DFT results

In₃AlGa₂P₃As₃ (P31m, no. 157) | PET-OMat-S (machine-learned potential) | longitudinal speed of sound in a polycrystal: 4.707 km/s | transverse speed of sound in a polycrystal: 2.640 km/s | elastic Debye temperature: 298.8 K
Si3C (Imm2) | GGA-PBEsol | longitudinal speed of sound in a polycrystal: 9.193 km/s | transverse speed of sound in a polycrystal: 5.194 km/s | elastic Debye temperature: 701.4 K
In₂AlGaAs₃Sb (Pm, no. 6) | MACE-MPA-0 (machine-learned potential) | longitudinal speed of sound in a polycrystal: 4.127 km/s | transverse speed of sound in a polycrystal: 2.175 km/s | elastic Debye temperature: 238.3 K
Ta₈BC₃ (P422, no. 89) | GGA-PBEsol | longitudinal speed of sound in a polycrystal: 5.538 km/s | transverse speed of sound in a polycrystal: 3.141 km/s | elastic Debye temperature: 443.8 K
B1 PbS | rSCAN | longitudinal speed of sound in a polycrystal: 3.726 km/s | transverse speed of sound in a polycrystal: 2.098 km/s | elastic Debye temperature: 233.2 K [measured: longitudinal speed of sound = 3460 m/s (NaCl type), transverse speed of sound = 2.049 km/s (295 K, Voigt-Reuss-Hill average of measured elastic constants), Debye temperature = 229 K (rock salt, 300 K)]
cubic InP (F-43m, no. 216) | GGA-PBEsol | longitudinal speed of sound in a polycrystal: 4.825 km/s | transverse speed of sound in a polycrystal: 2.606 km/s | elastic Debye temperature: 294.8 K [measured: longitudinal speed of sound = 5.13 km/s (zincblende, 300 K), transverse speed of sound = 3.1 km/s (zincblende, 300 K), Debye temperature = 420 K]
InGaAlSb₂As (C2, no. 5) | MACE-MPA-0 (machine-learned potential) | longitudinal speed of sound in a polycrystal: 4.028 km/s | transverse speed of sound in a polycrystal: 2.179 km/s | elastic Debye temperature: 234.0 K
Zn₄TeSeS₂ (P-42m, no. 111) | GGA-PBEsol | longitudinal speed of sound in a polycrystal: 4.578 km/s | transverse speed of sound in a polycrystal: 2.412 km/s | elastic Debye temperature: 286.3 K
In₂Ga₄As₅P (Cm, no. 8) | SevenNet-l3i5 (machine-learned potential) | longitudinal speed of sound in a polycrystal: 4.366 km/s | transverse speed of sound in a polycrystal: 2.428 km/s | elastic Debye temperature: 274.9 K
cubic AlSb | PBE+D4 | longitudinal speed of sound in a polycrystal: 4.711 km/s | transverse speed of sound in a polycrystal: 2.630 km/s | elastic Debye temperature: 283.2 K [measured: longitudinal speed of sound = 4.91 km/s, transverse speed of sound = 2.84 km/s, Debye temperature = 292 K]
B₄N₃P (Cm, no. 8) | GGA-PBE | longitudinal speed of sound in a polycrystal: 13.77 km/s | transverse speed of sound in a polycrystal: 8.886 km/s | elastic Debye temperature: 1494 K
rock-salt ZrN (Fm-3m) | PET-OMat-S (machine-learned potential) | longitudinal speed of sound in a polycrystal: 7.557 km/s | transverse speed of sound in a polycrystal: 4.237 km/s | elastic Debye temperature: 610.9 K [measured: Debye temperature = 515 K (B1, calorimetric, computed per mole of metal atoms, not per mole of all atoms, low-temperature specific heat)]
Al₃AsPSb (C222₁, no. 20) | PET-OMat-S (machine-learned potential) | longitudinal speed of sound in a polycrystal: 5.679 km/s | transverse speed of sound in a polycrystal: 3.209 km/s | elastic Debye temperature: 365.3 K
hawleyite (CdS) | CHGNet 0.3.0+D3(BJ) (machine-learned potential) | longitudinal speed of sound in a polycrystal: 4.269 km/s | transverse speed of sound in a polycrystal: 2.050 km/s | elastic Debye temperature: 233.8 K [measured: CdS (P63mc): longitudinal speed of sound = 4.5 km/s (single crystal, 300 K, piezoelectrically active mode), transverse speed of sound = 1.76 km/s; CdS (wurtzite, P63mc): Debye temperature = 215 K (calorimetric, low-temperature limit)]
Al7BSb4As4 (Pm) | MACE-MPA-0 (machine-learned potential) | longitudinal speed of sound in a polycrystal: 4.812 km/s | transverse speed of sound in a polycrystal: 2.462 km/s | elastic Debye temperature: 279.8 K
zinc-blende GaSb | GGA-PBEsol | longitudinal speed of sound in a polycrystal: 4.084 km/s | transverse speed of sound in a polycrystal: 2.348 km/s | elastic Debye temperature: 254.0 K [measured: longitudinal speed of sound = 4.26 km/s (298 K), transverse speed of sound = 2.52 km/s, Debye temperature = 266 K (zincblende, 300 K)]
In₅GaAl₂Sb₈ (Imm2, no. 44) | PET-MAD-S 1.6 (machine-learned potential) | longitudinal speed of sound in a polycrystal: 3.742 km/s | transverse speed of sound in a polycrystal: 2.040 km/s | elastic Debye temperature: 211.7 K
Al₃GaSbAs₃ (R3m, no. 160) | GFN1-xTB (tight binding) | longitudinal speed of sound in a polycrystal: 4.457 km/s | transverse speed of sound in a polycrystal: 2.358 km/s | elastic Debye temperature: 275.2 K
Sn₃SiC₄ (P-43m, no. 215) | PET-OMat-S (machine-learned potential) | longitudinal speed of sound in a polycrystal: 6.727 km/s | transverse speed of sound in a polycrystal: 4.055 km/s | elastic Debye temperature: 544.8 K
body-centered cubic Nb | GGA-PBE | longitudinal speed of sound in a polycrystal: 4.971 km/s | transverse speed of sound in a polycrystal: 1.831 km/s | elastic Debye temperature: 234.7 K [measured: longitudinal speed of sound = 5068 m/s (293 K), transverse speed of sound = 2092 m/s (293 K), Debye temperature = 277 K (low-temperature limit)]
Zn₄SeS₃ (P-43m, no. 215) | Stillinger-Weber (force field) | longitudinal speed of sound in a polycrystal: 5.293 km/s | transverse speed of sound in a polycrystal: 2.698 km/s | elastic Debye temperature: 327.2 K
LaSn₂Pb (P4/mmm, no. 123) | GGA-PBE | longitudinal speed of sound in a polycrystal: 3.172 km/s | transverse speed of sound in a polycrystal: 1.701 km/s | elastic Debye temperature: 184.2 K
cubic BaTiO₃ (Pm-3m, no. 221) | r²SCAN | longitudinal speed of sound in a polycrystal: 7.511 km/s | transverse speed of sound in a polycrystal: 4.447 km/s | elastic Debye temperature: 627.3 K [measured: BaTiO3 (P4mm): longitudinal speed of sound = 5.47 km/s (thickness mode of piezoelectric plate), transverse speed of sound = 3160 m/s, or 3.16 km/s (298 K, poled ceramic, constant D)]
diamond cubic Si (Fd-3m) | WC | longitudinal speed of sound in a polycrystal: 8.742 km/s | transverse speed of sound in a polycrystal: 5.180 km/s | elastic Debye temperature: 626.0 K [measured: longitudinal speed of sound = 9 km/s (293 K), transverse speed of sound = 5.5 km/s, Debye temperature = 645 K (single crystal, 280 K)]